DFT results

Within r2SCAN meta-GGA, La2Zn5Ga3 [Ibam] is found to have a mean atomic volume of 19 Å³/atom. Y12Ni6Si [Im-3] was studied in r2SCAN meta-GGA, where its fractional change in magnetic moment per fractional change in volume equals 8.51 and its bulk modulus (K) equals 60.5 GPa. CoPtCuGa [F-43m] was studied in r2SCAN meta-GGA, where its bandgap calculated with spin–orbit coupling (SOC) equals 0.00 eV. MgCrF5 [P212121] was studied in r2SCAN+U, where its opposite-spin valence band edge below the VBM equals 1.97 eV and its onset of opposite-spin states above the bottom of the conduction band equals 1.20 eV. ScMnB4 [P6/mmm] was studied in r2SCAN meta-GGA, where its Sc local moment equals -0.10 μ_B and its Mn local moment equals 2.77 μ_B. Within r2SCAN meta-GGA, Ti4CuGaC2 [P-6m2] is found to have an average interband dielectric loss factor ε″ over the 800–2500 nm band of 33. Rb6InAs3 [P21/m] was studied in r2SCAN+rVV10, where its average net Bader charge per Rb atom equals 0.71 e, its average net Bader charge per In atom equals 0.40 e and its average net Bader charge per As atom equals -1.56 e. Cs3SnBr7 [P4/mbm] was studied in r2SCAN+rVV10, where its centre of gravity of the occupied Br 4p states with respect to the top of the valence band equals -1.45 eV. Within r2SCAN meta-GGA, TaNb6Al [Cmmm] is found to have an incompressibility of 171 GPa. Within r2SCAN meta-GGA, Y2TaPt4Ga3 [P-4m2] is found to have a ρλ along the worst axis of 50.0 ×10⁻¹⁶ Ω m² and a current spin polarization of -3 %. Y4MgPt [F-43m] was studied in r2SCAN meta-GGA, where its total spin magnetic moment with spin-orbit coupling equals 0.60 μB per formula unit. Within r2SCAN meta-GGA, Mg2Co2Ga [P4/mbm] is found to have a plasma frequency ω_p of 0.54 eV, a Fermi velocity v_F (rms) of 1.99 ×10⁵ m/s, a resistivity–mean free path product (ρλ) of 423 ×10⁻¹⁶ Ω m², an ω_p,min of 0.54 eV, a largest principal value of ω_p of 0.55 eV and a ρ × λ (best axis) of 359 ×10⁻¹⁶ Ω m². Ca2RhCu3Ga4 [P-4m2] was studied in r2SCAN meta-GGA, where its shortest Cu–Ga distance equals 2.45 Å, its shortest Rh–Ga distance equals 2.47 Å and its shortest Ca–Cu distance equals 3.07 Å. Within r2SCAN meta-GGA, Sc6Rh5Cu [Immm] is found to have a λ at the reflectance dip of 420 nm and a R at the reflectance dip of 29 %. Mn3GeC [Cmcm] was studied in r2SCAN meta-GGA, where its C 2p PDOS per atom integrated over occupied states equals 3.5 and its occupied C 2p band center relative to the Fermi level equals -4.98 eV. Within r2SCAN meta-GGA, Pd3AuAl4 [R3] is found to have a V_zz(Pd) of -1.53 ×10²¹ V/m², a (V_xx − V_yy)/V_zz at the Pd site of 0.68, a Pd NQCC (absolute value) of 24.4 MHz and a highest zero-field quadrupole resonance frequency of the Pd nuclei of 6.79 MHz. Within r2SCAN+rVV10, TlRuCl6 [R-3m] is found to have a formation enthalpy of -0.9 eV/atom. Within r2SCAN meta-GGA, Sr2RhPdAl4 [Amm2] is found to have a mean atomic volume of 22 Å³/atom. YbRh6P4 [P-6] was studied in r2SCAN meta-GGA, where its DOS(E_F) equals 0.79 per eV per atom. C16H12Cl2OS [P21] was studied in r2SCAN+rVV10, where its CBM effective mass equals 16.00 m_e. Mg2Pd9Zn [P4/mmm] was studied in r2SCAN meta-GGA, where its mean atomic volume equals 15 Å³/atom. ScCuZn [Amm2] was studied in r2SCAN meta-GGA, where its shortest Cu–Zn distance equals 2.52 Å, its smallest zinc–zinc separation d_min equals 2.53 Å and its shortest Sc–Cu distance equals 2.87 Å. Within r2SCAN shifted to the HSE06 gap, orthorhombic LaTaO4 is found to have a refractive index in the long-wavelength limit of 2.09, a clamped-ion dielectric permittivity ε(∞) of 4.36, a RI at 589 nm of 2.13, an optical anisotropy Δn in the long-wavelength limit of 0.021, a 589 nm birefringence of 0.024 and an Abbe number of 34. Measurements on LaTaO4 (monoclinic P21/c) find an electronic permittivity of 4.63 (ceramic, 300 K, infrared reflectivity fit). 119Sn Mössbauer spectroscopy of Ba2IrPt3Sn4 [P-4m2] was studied in r2SCAN meta-GGA, where its average Mössbauer isomer shift (IS) referenced to CaSnO3 or SnO2 equals 1.77 mm/s.